Task: estimate the r2SCAN's bands fitted to HSE06's (with spin-orbit coupling) result for Cu3Hg2Ga3Si4Te16 (space group P-4, #81) (temperature: 600, bands: hse06, carriers: electrons, doping: 19).
Answer: band gap of the bands used, in HSE06 with spin-orbit coupling 1.28 eV

Q: What does r2SCAN give for TmGeO (space group R-3m, #166) (remark: 4f moments left out)?
A: The net moment is 0.0 μB/atom.

Task: estimate the r2SCAN result for Tl2Sb2O(PO4)2 (space group P1, #1).
Answer: energy of formation -1.8 eV/atom

Q: What does G0W0@r2SCAN give for In3AlTi2Se10 (space group Cm)?
A: The electrons' onset of fast impact ionisation by G0W0 is 4.6 eV, the holes' onset of fast impact ionisation by G0W0 is 2.8 eV, the lifetime of electrons 15 eV above the conduction bottom by G0W0 is 0.52 fs and the computed band gap by G0W0, as the ionisation rates use it is 1.37 eV.

Q: What does r2SCAN with independent particles and HSE06's gap, at 589 nm give for α-Hg2MoO4 (space group C2/c, #15)?
A: The birefringence at 589 nm, if that lies below the direct gap is 0.637 and the refractive index at 589 nm, if that lies below the direct gap is 2.67.

Task: estimate the r2SCAN+rVV10 result for (OF2)(SF6) (space group P1).
Answer: bulk modulus 10 GPa

Q: What does HSE06 with spin-orbit coupling where it matters, at 300 K give for CsGaS2-mC16?
A: The density-of-states mass of the electrons in HSE06 is 0.49 mₑ.

Q: What does r2SCAN give for a (310)-oriented surface of ThOs4Sb12 (space group Im-3, #204)?
A: The surface energy is 1.2 J/m2.

Q: What does r2SCAN give for the (101) surface of TaMo (space group P4/nmm)?
A: The work function is 4.2 eV.

Task: estimate the r2SCAN+rVV10 result for K2In2BiAs (space group P4/nmm, #129).
Answer: energy of formation -0.4 eV/atom

Q: What does r2SCAN+rVV10 give for Ca2PbO4 (space group Pbam, #55)?
A: The volume is 14 Å³/atom.
In experiments on it, the volume is 13.73 Å³/atom (diffraction).

Q: What does r2SCAN+D4 give for ScHf2C2 (space group P-3m1)?
A: The net moment is 0.0 μB/atom.

Q: What does Boltzmann equation in PET-MAD, on a structure that the potential relaxed and DFT didn't give for TlTaWSe4 (space group Pbcm, #57) (temperature: 300)?
A: The mean lattice thermal conductivity at 300 K by the Boltzmann equation in a learned potential is 3.54 W/(m K), the lattice thermal conductivity in its best direction at 300 K by the Boltzmann equation in a learned potential is 5.63 W/(m K), the lattice thermal conductivity in its worst direction at 300 K by the Boltzmann equation in a learned potential is 0.47 W/(m K), the ratio of the best direction's lattice thermal conductivity to the worst's at 300 K by the Boltzmann equation in a learned potential is 11.98, the mean lattice thermal conductivity with one isotope of each element at 300 K by the Boltzmann equation in a learned potential is 3.70 W/(m K) and the mean width of the phonons, as a share of their frequency, at 300 K by the Boltzmann equation in a learned potential is 1.09 %.

Q: What does r2SCAN+DMFT at 600 K with a fixed double counting give for L12 FePt3 (space group Pm-3m, #221) (double counting: fixed, bands: r2scan, kelvin: 600) (remark: with mostly assumed scattering)?
A: The paramagnet's power factor at 600 K by DMFT is 4.3 μW/(cm K²) and the paramagnet's electronic thermal conductivity at 600 K by DMFT is 36.3 W/(m K).

Q: What does r2SCANh, of the electrons alone, at long wavelengths give for Tl2BaO4 (space group P21/m)?
A: The birefringence is 0.163 and the refractive index is 2.156.

Q: What does r2SCAN give for a (110)-oriented surface of Fe5Co3 (space group Im-3m, #229)?
A: The surface energy is 2.7 J/m2.

Q: What does Boltzmann equation in r2SCAN give for Al2SeO6 (space group P321, #150) (temperature: 300)?
A: The mean lattice thermal conductivity in r2SCAN at 300 K is 18.3 W/(m K), the lattice thermal conductivity in its worst direction at 300 K by the Boltzmann equation in r2SCAN is 17.76 W/(m K), the ratio of the best direction's lattice thermal conductivity to the worst's at 300 K by the Boltzmann equation in r2SCAN is 1.10, the mean width of the phonons, as a share of their frequency, at 300 K by the Boltzmann equation in r2SCAN is 0.72 % and the share of the lattice thermal conductivity that is tunnelling between modes at 300 K by the Boltzmann equation in r2SCAN is 4.35 %.

Q: What does r2SCAN give for CaYTe2 (space group Fd-3m, #227)?
A: The ratio of the second-greatest to the greatest of the three principal plasma energies is 1, the share of sunlight that a flat surface absorbs is 63 %, the transmittance of daylight through a film 200 nm thick is 11 %, the plasmonic quality −ε1/ε2 at 555 nm is 0.00, the reflectance at 555 nm is 13 % and the contrast of the reflectance between polarisations at 555 nm is 0 points.

Task: estimate the r2SCAN result for ZnBe3Te4 (space group I-42m, #121).
Answer: net moment 0.0 μB/atom

Task: estimate the PBEsol result for V4Re3Os (space group Im-3m).
Answer: volume 14 Å³/atom

Q: What does r2SCAN give for CaAl2O4 (space group R3, #146)?
A: The bulk modulus is 49 GPa.

Q: What does r2SCAN give for YMgNi2 (space group Fm-3m, #225)?
A: The energy of formation is -0.2 eV/atom.

Task: estimate the r2SCAN+rVV10 result for rock-salt InSb (space group Fm-3m, #225).
Answer: shear modulus 20 GPa and Young's modulus 54 GPa
Measurements on InSb (F-43m) find a shear modulus of 22.1 GPa (isotropic average of measured elastic constants). Measurements on InSb (zincblende, F-43m) find a Young's modulus of 61.9 GPa (isotropic polycrystal average).

Q: What does r2SCAN give for the (151) surface of ScGe2 (space group Cmcm)?
A: The surface energy is 1.1 J/m2.

Q: What does r2SCAN give for BiInSe2 (space group R-3m, #166)?
A: The bulk modulus is 38 GPa.

Q: What does HSE06+D3 give for ThS2 (space group P-3m1, #164)?
A: The net moment is 0.0 μB/atom.

Task: estimate the r2SCAN result for cubic YOF (space group F-43m, #216) (temperature: 300, grain: 20).
Answer: lattice thermal conductivity in its best direction at 300 K by the Boltzmann equation in r2SCAN 13.74 W/(m K), mean lattice thermal conductivity with one isotope of each element at 300 K by the Boltzmann equation in r2SCAN 13.74 W/(m K), share of the heat-carrying phonons' scattering that is by four-phonon collisions at 300 K by the Boltzmann equation in r2SCAN 5.0 %, free path beyond which half of the heat is carried at 300 K by the Boltzmann equation in r2SCAN 21.9 nm, lattice thermal conductivity along a at 300 K by the Boltzmann equation in r2SCAN 13.74 W/(m K) and lattice thermal conductivity along b at 300 K by the Boltzmann equation in r2SCAN 13.74 W/(m K)

Q: What does r2SCAN, harmonic give for CeCmO4 (space group P4/mmm, #123)?
A: The lowest optical phonon at Γ (negative if imaginary) by r2SCAN is 125 cm⁻¹, the highest phonon at Γ without the LO shift by r2SCAN is 570 cm⁻¹, the lowest phonon among the waves that double the cell (negative if imaginary) by r2SCAN is 67 cm⁻¹, the most imaginary phonon (negative, or 0 if there is none) by r2SCAN is 0 cm⁻¹, the top of the phonon spectrum by r2SCAN is 583 cm⁻¹ and the mean phonon frequency by r2SCAN is 291 cm⁻¹.

Q: What does DD-RSH-CAM with spin-orbit coupling give for SrAs (space group P-62m, #189)?
A: The computed excess of the least direct gap over the band gap by DD-RSH-CAM is 0.88 eV.

Task: estimate the HSE06 result for Cs2BiVO4(O2) (space group P212121, #19).
Answer: computed band gap 4.2 eV

Q: What does r2SCAN give for a (-122)-oriented surface of AlMo3O8 (space group P-1, #2)?
A: The surface energy is 1.2 J/m2.

Q: What does r2SCAN, from the optical spectrum give for Zr4Mo (space group C2/m)?
A: The plasma energy of the free electrons is 3.92 eV.